Task: estimate the BLYP result for K2NiF4-type Sr2ZrO4.
Answer: volume 16 Å³/atom

Task: estimate the r2SCAN result for Zr2Si3O10 (C2) (remark: doubtful).
Answer: hole mass (harmonic mean over directions) 2.873 m_e

Q: What does r2SCAN give for Y2TaPO8 (Cm) (remark: doubtful: it includes the strain energy of another functional's geometry)?
A: The formation energy is -3.1 eV/atom.

Q: What does PET-OMat-S (machine-learned potential) give for TiMoN2 (P-6m2)?
A: The volume is 10 Å³/atom.

Task: estimate the PBE result for CrTaNbC3 (Amm2) (spin-restricted).
Answer: density of states within about 0.4 eV of the Fermi level 0.680 states/eV per atom

Q: What does PBEsol give for In2GaP3 (I-4m2) (-1% (001) biaxial strain)?
A: The lowest optical phonon at the zone centre (negative if imaginary) is 60.32 cm⁻¹.

Task: estimate the r2SCAN result for antiperovskite Mn3PdN (ferromagnetic).
Answer: density of states within about 0.4 eV of the Fermi level 0.507 states/eV per atom, spin polarisation near the Fermi level -46.34 % and largest spin moment on one atom 3.613 μB

Q: What does vdW-DF-cx give for AuCuGe2 (P-3m1) (+1% biaxial strain in the (10-10) plane)?
A: The density of states within about 0.2 eV of the Fermi level is 0.357 states/eV per atom and the mean Fermi velocity is 9.957 10⁵ m/s.

Task: estimate the PBE result for Au2PTe3I2 (Pm) (-2% biaxial strain in the (001) plane).
Answer: density of states within about 0.2 eV of the Fermi level 0.329 states/eV per atom, energy relative to the unstrained cell 5.277 meV/atom and mean in-plane stress, positive in tension -1.383 GPa

Q: What does optB88-vdW give for MoReS2Se2 (P-6m2) ([11-20] axis strained uniaxially by +0.75%)?
A: The volume is 19 Å³/atom.

Q: What does r2SCAN give for NaCdSb (Pnma) (remark: without LO-TO splitting)?
A: The highest zone-center phonon is 159 cm-1.

Task: estimate the RPBE result for a nanosheet of chromium silicon tritelluride.
Answer: magnetic moment 0.6 μB/atom

Q: What does LDA give for Co3Ni3Cd2C2 (P4mm)?
A: The density of states within about 0.2 eV of the Fermi level is 0.733 states/eV per atom and the largest spin moment on one atom is 0.001 μB.

Task: estimate the CHGNet 0.3.0 (machine-learned potential) result for RuCoCuAl3 (Amm2) (+2.4% uniaxial strain along [100]).
Answer: volume 13 Å³/atom

Task: estimate the PBEsol result for NiAs-type chromium(II) telluride (remark: not the ground state).
Answer: volume 21 Å³/atom
In experiments on it, the volume is 21.31 Å³/atom (diffraction).

Q: What does PBE give for InBBi2 (R3m) (on the lattice of InBSb2) (remark: doubtful)?
A: The mean Fermi velocity is 5.118 10⁵ m/s.